Simulation summary

crystal	space group	case	functional	remark	result	measured
CuPt-ordered In2PAs	-	(11-20) face, d_slab = 8.5 Å	GGA-PBE	-	electron affinity χ 4.0 eV	-
MgBe2PN	C2/m	-	PET-OMAD-S (machine-learned potential)	-	highest Gamma-point phonon wavenumber of the calculated cell 723.7 1/cm; enthalpy of mixing ΔH_mix from the P-3m1 end members MgBe2N2 and MgBe2P2 241.1 meV/atom	-
Fe2PtNi	Pmmm	(110) face, d_slab = 4.2 Å	MACE-MPA-0 (machine-learned potential)	-	γ_surf 1.7 J m⁻²	-
A15 Nb3Sn	Pm-3n	-	PET-OMAD-S (machine-learned potential)	-	volume 18 Å³/atom	volume = 18.64 Å³/atom (diffraction)
Ta8C5	R-3m	-	r²SCAN	-	near-Fermi-level density of states (DOS, window half-width ≈ 0.4 eV) 0.394 states/eV per atom	-
AlNi	C2/m	-	GGA-PBE	-	heat of formation -0.5 eV per atom	AlNi (Pm-3m): formation enthalpy = -0.629 eV/atom
PbSiGeSn	Pmm2	-	GGA-PBEsol	-	volume 29 Å³/atom	-
AgCuAl2	R3m	(11-20) face, d_slab = 4.3 Å	vdW-DF	-	near-Fermi-level density of states (DOS, window half-width ≈ 0.2 eV) 0.389 states/eV per atom	-
Nb2C	P-3m1	(10-10) face, d_slab = 8.1 Å	GGA-PBEsol	-	near-Fermi-level density of states (DOS, window half-width ≈ 0.2 eV) 0.885 states/eV per atom	-
LaNiSi	I4_1md	Zn substituting for Ni (ZnNi), 1 in every 10, with -1.5% equibiaxial strain parallel to (001) in the ordered crystal's frame	LDA	doubtful: it includes the strain energy of another functional's geometry	energy of substitution 0.2 eV	-
Sn2Ge6S3Se5	-	freestanding sheet	GGA-PBEsol	-	directional harmonic mean hole mass ⟨1/m_h*⟩⁻¹ 0.367 mₑ	-
FeSbO4	I4_1md	(110) face, d_slab = 7.1 Å	GGA-PBE	-	electron affinity χ 6.0 eV	-
TaAs2	C2/m	(100) face, d_slab = 16.2 Å	GGA-PBE	-	workfunction 4.9 eV	-
MgGeO3	C2/m	(001) surface, 18.7 Å film	GGA-PBEsol	-	calculated bandgap energy 2.5 eV	bulk MgGeO3 (Pbca): optical gap = 5.68 eV (polycrystal, 295 K, diffuse reflectance)
Mg2Zn2S3Se	P3m1	-	optB88-vdW	doubtful: it includes the strain energy of another functional's geometry	heat of formation -1.2 eV per atom	-
SnSiGe2	Cm	-	GFN1-xTB (tight binding)	-	volume 25 Å³/atom	-